1. rhombohedral Li3CaMnN3 (No. 148), Cu substituting for Ca (CuCa), 1 out of 4: DFT (PBE) lattice constant a 5.701 Å, c-axis lattice parameter 18.65 Å, average distance from the dopant site to its 6 nearest neighbors 2.209 Å, change in average atomic volume 0.113 %
2. Cd3ZnS4 (P3m1), P substituting for S (site 1 of 4), under -2.4% of biaxial strain in the (0001) plane (on the ordered crystal's own axes), 6.25% P: DFT-LDA lattice constant a 3.874 Å, c-axis lattice parameter 13.54 Å, average distance from the dopant site to its 4 nearest neighbors 2.401 Å, change in average atomic volume 0.359 %
3. chalcopyrite AgGaSe2 (I-42d): DFT (PBE) lattice constant a 6.048 Å, c-axis lattice parameter 11.29 Å, volumetric mass density 5.394 g cm⁻³, mean NN distance 2.517 Å, shortest interatomic distance 2.468 Å [measured: a = 5.985, c = 10.9 Å (chalcopyrite, 298 K), density 5.76 g/cm³]
4. monoclinic yttrium orthoniobate (No. 4): DFT (PBEsol) lattice constant a 5.163 Å, b 5.178 Å, c-axis lattice parameter 5.336 Å, volumetric mass density 5.780 g cm⁻³, mean NN distance 2.015 Å, ∠(a, c) of the conventional cell 98.06 degrees [measured: YNbO4 (β-fergusonite, C2/c): density 5.57 g/cm³ (calculated from cell)]
5. CdO (Fm-3m): DFT (PBE) lattice constant a 4.762 Å, volumetric mass density 7.901 g cm⁻³, mean NN distance 2.381 Å, shortest interatomic distance 2.381 Å [measured: a = 4.7 Å, density 8.15 g/cm³ (rock-salt)]
6. rhombohedral silver tin diselenide (No. 166), Sb substituting for Sn (SbSn), 1 out of 7: DFT (PBE) lattice constant a 4.077 Å, c-axis lattice parameter 19.73 Å, average distance from the dopant site to its 6 nearest neighbors 2.892 Å, change in average atomic volume 0.268 %
7. monoclinic Al7P6As (No. 8): DFT (PBEsol) lattice constant a 16.94 Å, b 3.891 Å, c-axis lattice parameter 9.522 Å
8. rhombohedral TiTaC2 (No. 166), S substituting for C (SC), 12.5% S doping: DFT (PBEsol) lattice constant a 3.152 Å, c-axis lattice parameter 15.40 Å, average distance from the dopant site to its 6 nearest neighbors 2.376 Å, change in average atomic volume 5.549 %
9. zinc-blende boron monophosphide (No. 216): DFT (PBEsol) lattice constant a 4.521 Å, volumetric mass density 3.004 g cm⁻³, mean NN distance 1.957 Å, mean interatomic distance between boron and its 4 nearest neighbouring atoms 1.957 Å [measured: a = 4.538 Å (zinc blende, single crystal, 100 K, single-crystal XRD), density 2.97 g/cm³ (sphalerite, theoretical (X-ray) density)]
10. monoclinic Ag5CuSn2 (No. 6): DFT (PBEsol) lattice constant a 5.046 Å, b 4.705 Å, c-axis lattice parameter 5.895 Å, ∠(a, c) of the conventional cell 90.35 degrees
11. orthorhombic PdSeS (No. 19): DFT (PBEsol) lattice constant a 5.605 Å, b 5.711 Å, c-axis lattice parameter 7.496 Å, volumetric mass density 6.020 g cm⁻³, mean NN distance 2.280 Å, shortest interatomic distance 2.258 Å
12. rhombohedral CoPd (No. 166): DFT (PBEsol) lattice constant a 2.638 Å, c-axis lattice parameter 12.67 Å, volumetric mass density 10.79 g cm⁻³, mean NN distance 2.603 Å, mean interatomic distance between palladium and its 12 nearest neighbouring atoms 2.621 Å
13. NaCl-type hafnium(IV) carbide: DFT (PBE) lattice constant a 4.659 Å [measured: a = 4.64 Å]
14. Hf2Te3S3, sheet, under +1% of biaxial strain in its plane: DFT (PBEsol) lattice constant a 3.713 Å, b 5.962 Å, vertical distance between the top and bottom atoms 6.421 Å
15. MnP-type nickel monogermanide: DFT-LDA lattice constant a 5.272 Å, b 3.408 Å, c-axis lattice parameter 5.693 Å, volumetric mass density 8.528 g cm⁻³, mean NN distance 2.302 Å, shortest interatomic distance 2.302 Å [measured: a = 5.381, b = 3.428, c = 5.811 Å (on the paper's own axes)]
16. orthorhombic CoNi3Si8 (No. 65), Mn substituting for Ni (MnNi) (site 1 of 2), 1 out of 6: DFT (PBEsol) lattice constant a 7.569 Å, b 10.71 Å, c-axis lattice parameter 3.785 Å, average distance from the dopant site to its 8 nearest neighbors 2.293 Å, change in average atomic volume 0.008 %
17. Zr2VN3 (P-3m1), Sn substituting for Zr, 12.5% Sn: DFT (PBEsol) (remark: doubtful) lattice constant a 3.155 Å, c-axis lattice parameter 7.534 Å, average distance from the dopant site to its 6 nearest neighbors 2.229 Å, change in average atomic volume 1.349 %
18. In4AlN2Sb3 (R3m): DFT (PBE) lattice constant a 4.130 Å, c-axis lattice parameter 53.32 Å, volumetric mass density 5.563 g cm⁻³, mean NN distance 2.419 Å, shortest interatomic distance 2.159 Å
19. trigonal MgCd2ZnS4 (No. 156), Mn substituting for Zn (MnZn), 1 out of 4: r2SCAN meta-GGA lattice constant a 4.044 Å, c-axis lattice parameter 13.21 Å, average distance from the dopant site to its 4 nearest neighbors 2.459 Å, change in average atomic volume 0.641 %
20. body-centered cubic elemental lithium: DFT (PBEsol) lattice constant a 3.445 Å, volumetric mass density 0.564 g cm⁻³, mean NN distance 2.983 Å, mean interatomic distance between lithium and its 8 nearest neighbouring atoms 2.983 Å [measured: a = 3.51 Å (bcc, 298 K), density 0.533 g/cm³ (bcc, 293 K)]
21. Si5C (I-4m2): r2SCAN meta-GGA lattice constant a 3.580 Å, c-axis lattice parameter 15.43 Å
22. tetragonal ZrFePdSi2 (No. 119): DFT (PBE) lattice constant a 3.861 Å, c-axis lattice parameter 9.968 Å, volumetric mass density 6.922 g cm⁻³, mean NN distance 2.461 Å, shortest interatomic distance 2.326 Å
23. Ta2W2Se5Te3 (P3m1), P substituting for Se (site 2 of 5), 1 in 15: PBE+D3(BJ) lattice constant a 3.404 Å, c-axis lattice parameter 26.22 Å, average distance from the dopant site to its 3 nearest neighbors 2.459 Å, change in average atomic volume -0.445 %
24. alpha-quartz silicon(IV) oxide (No. 154): DFT-LDA lattice constant a 4.877 Å, c-axis lattice parameter 5.381 Å [measured: a = 4.913, c = 5.405 Å (alpha quartz, 298 K, X-ray powder diffraction)]
25. cubic trigermanium tetranitride (No. 220), Hf substituting for Ge (HfGe), 1 out of 12: DFT (PBEsol) lattice constant a 6.897 Å, average distance from the dopant site to its 4 nearest neighbors 2.026 Å, change in average atomic volume 2.623 %
26. delta-GaSe (P63mc): r²SCAN+D3(BJ) lattice constant a 3.755 Å, c-axis lattice parameter 32.08 Å, volumetric mass density 5.043 g cm⁻³, mean NN distance 2.443 Å, mean layer spacing 8.020 Å [measured: a = 3.755, c = 31.99 Å (4-layer polytype, crystal structure determination); GaSe (hexagonal, P63/mmc): density 5.03 g/cm³]
27. PtGeSb2Te5 (P3m1), Ga substituting for Ge, 1 in 4: rev-vdW-DF2 lattice constant a 4.165 Å, c-axis lattice parameter 16.91 Å, average distance from the dopant site to its 6 nearest neighbors 3.007 Å, change in average atomic volume 0.190 %
28. tetragonal WGeSi (No. 107), Ga substituting for Ge (GaGe), 1 out of 9: DFT (PBEsol) lattice constant a 3.254 Å, c-axis lattice parameter 8.035 Å, average distance from the dopant site to its 10 nearest neighbors 2.675 Å, change in average atomic volume 0.062 %
29. cubic Sn7Ge (No. 215): DFT (PBE) lattice constant a 6.548 Å
30. orthorhombic Mo3ReSe8 (No. 25): PBE+D3(BJ) lattice constant a 3.254 Å, b 12.75 Å, c-axis lattice parameter 5.674 Å
31. rhombohedral Hg2STe (No. 160): DFT-LDA lattice constant a 4.328 Å, c-axis lattice parameter 21.32 Å, volumetric mass density 8.081 g cm⁻³, mean NN distance 2.585 Å, shortest interatomic distance 2.502 Å
32. Pt8In2As (P4/mmm), Ga substituting for In, 1 in 8: r2SCAN meta-GGA lattice constant a 4.001 Å, c-axis lattice parameter 11.18 Å, average distance from the dopant site to its 12 nearest neighbors 2.798 Å, change in average atomic volume -0.661 %